Calculated properties

crystal & space group & method & remark & formation energy [eV/atom] & experiment \\
\hline
Al$_2$InGa$_2$Sb$_5$ (aluminum indium gallium antimonide) & C2 & DFT-PBEsol & - & -0.10 & - \\
NaLiCu2TiSe4 & P-42m & DFT-PBE & - & -0.88 & - \\
Hf$_4$TaC$_5$ (hafnium tantalum carbide) & I4/m & revPBE & - & -0.94 & - \\
TiVO$_4$ (titanium vanadium oxide) & Pc & DFT-PBE & - & -2.66 & - \\
Pt$_3$Ge$_2$ (platinum germanide) & Cmcm & DFT-PBE & - & -0.42 & - \\
ScInO$_3$ (scandium indium oxide) & R$\bar{3}$ & MACE-MPA-0 (machine-learned potential) & - & -2.69 & - \\
WMoO$_6$ (tungsten molybdenum oxide) & Pm & DFT-PBE & doubtful: it includes the strain energy of another functional's geometry & -2.02 & - \\
MgVAsO$_6$ & Cm & DFT-PBEsol & - & -2.05 & - \\
Mg$_3$SeTe$_2$ & P6$_3$mc & DFT-PBE & - & -0.98 & - \\
Ti$_2$HfCN$_2$ & Imm2 & PET-OMat-S (machine-learned potential) & - & -1.51 & - \\
PdAu$_3$ intermetallic & C2/m & DFT-PBE & - & -0.07 & PdAu3 (alloy, Fm-3m): formation enthalpy -32 kJ/mol (298 K, direct reaction calorimetry) \\
Pd$_2$Pt$_2$Al$_3$Ge (palladium platinum aluminum germanide) & P1 & DFT-r2SCAN & doubtful: it includes the strain energy of another functional's geometry & -0.85 & - \\
Ga3AsSb2 & P3m1 & DFT-PBEsol & - & -0.16 & - \\
Sn$_2$ZrTiO$_6$ (tin zirconium titanium oxide) & I4mm & MACE-MPA-0 (machine-learned potential) & doubtful: it relaxed to a cell whose proportions differ from the given one's by over 8% & -2.49 & - \\
In2Al2PSb3 & Pmm2 & RPBE+D3 & doubtful: it includes the strain energy of another functional's geometry & -0.19 & - \\
HfZrO$_4$ (hafnium zirconium oxide) & P2$_1$ & DFT (LDA) & - & -3.96 & - \\